At the DFT (PBEsol) level, ε-titanium monoxide shows a volume of 10.1 Å³ per atom. In experiments on TiO (Fm-3m), the volume is 9.11 Å³/atom (diffraction).